{"compound": "Sn3S2Te", "space_group": "No. 164", "system": "lattice parameters set to Pb3S2Te values", "method": "HSE06", "computed direct gap Eg,dir [eV]": 0.221}
{"compound": "Ge3Si2C", "space_group": "P3m1", "system": "+1% biaxial strain in the (10-10) plane", "method": "r²SCAN", "computed electronic band gap [eV]": 0.00}
{"compound": "TiMn2Mg", "space_group": "P4/mmm", "method": "PBEsol", "remark": "doubtful", "net magnetic moment μ [μ_B/atom]": 0.92}
{"compound": "Pb2Sn2HgS5", "space_group": "Cm", "method": "HSEsol", "remark": "doubtful", "hole conductivity effective mass (directional harmonic mean) [m₀]": 0.578}
{"compound": "LiNCO", "space_group": "No. 160", "method": "LDA", "electron effective mass m* [m₀]": 0.68}
{"compound": "Cu7Au3", "space_group": "No. 12", "method": "HSE06", "D(E) averaged from about 0.2 eV below to about 0.2 eV above EF [states/eV per atom]": 0.222}
{"compound": "MnNaO2", "space_group": "No. 13", "method": "HLE17", "maximum local spin moment [μ_B]": 3.801, "measured": "MnNaO2 (C2/m): ordered moment 2.92 μB (for Mn, neutron powder diffraction)"}
{"compound": "rhombohedral Al4C3", "method": "SCAN", "remark": "doubtful: it includes the strain energy of another functional's geometry", "heat of formation [eV atom⁻¹]": -0.28, "measured": "formation enthalpy -209 kJ/mol, or -0.309 eV/atom (298 K)"}
{"compound": "UNaK2I6", "space_group": "No. 225", "method": "PBEsol+U", "net magnetic moment μ [μ_B/atom]": 0.30}
{"compound": "Pd2Ni", "space_group": "P-3m1", "method": "vdW-DF2", "average volume per atom [A^3/atom]": 15.6}
{"compound": "SnLa2O2", "space_group": "No. 139", "method": "MACE-MPA-0 (machine-learned potential)", "remark": "without LO-TO splitting", "highest phonon wavenumber at q = 0 (without LO–TO splitting) [cm-1]": 427}
{"compound": "Al4FeSc2Ge2", "space_group": "No. 139", "method": "HISS", "computed electronic band gap [eV]": 0.00}
{"compound": "NbTe4", "space_group": "P4/mcc", "system": "-1.5% biaxial strain in the (100) plane", "method": "r²SCAN", "E_strained − E_unstrained [meV per atom]": 4.330, "average in-plane stress (tensile positive) [GPa]": -1.530}
{"compound": "Cu5Co", "space_group": "No. 12", "method": "MACE-MPA-0 (machine-learned potential)", "remark": "without LO-TO splitting", "highest phonon wavenumber at q = 0 (without LO–TO splitting) [cm-1]": 241}
{"compound": "Sc2LaMg3", "space_group": "No. 123", "method": "HSE12+SOC", "computed electronic band gap [eV]": 0.00}
{"compound": "ReSeTe", "system": "free-standing 2D crystal", "method": "r2SCAN+rVV10", "work function [eV]": 4.45}